Simulation summary

Calculations on V2FeSi [Fm-3m] with GGA-PBE (remark: not the ground state) yield a total magnetic moment per atom of 0.35 μB per atom.

With PBEsol+U, we obtain for Sr2ZrSi2O8 [P4bm] a calculated Eg^dir of 3.870 eV.

Calculations on Re2S3Te [P3m1] with GGA-PBE yield a total magnetic moment per atom of 0.07 μB per atom.

Calculations on B1 aluminium nitride with PBE+D3 yield an atomic volume of 8.3 Å³ per atom. When AlN (P63mc) is measured, the volume is 10.43 Å³/atom (diffraction).

With SevenNet-0+D3(BJ) (machine-learned potential), we obtain for ZrLa2CaO6 [#14] a bulk elastic modulus of 127 GPa.

With GGA-PBE, we obtain for a two-dimensional structure of BiSb3S6 (remark: doubtful) an IP of 6.02 eV.

Calculations on Hf2LaKS6 [#123] with revPBE (remark: doubtful: the cell is unstable against strain in DFT) yield a bulk elastic modulus of 72 GPa.

With PET-OMat-S (machine-learned potential), we obtain for WNbZr2C4 [#12] (under uniaxial strain of -2.4% in the [100] direction) an atomic volume of 11.7 Å³ per atom.

Calculations on Mg2Co [#164] with SCAN yield a calculated band-gap energy of 0.00 eV.

Calculations on Ca2BaF6 [#164] (P-3m1 configuration, 17% heteroatomic pairs) with GGA-PBEsol yield a calculated band-gap energy of 6.65 eV.

Calculations on sodium bismuth tetrafluoride [#166] with PBE+D3 yield an atomic volume of 15.7 Å³ per atom.

Calculations on ZrGeN2 [#166] with MACE-MPA-0 (machine-learned potential) yield a bulk elastic modulus of 149 GPa.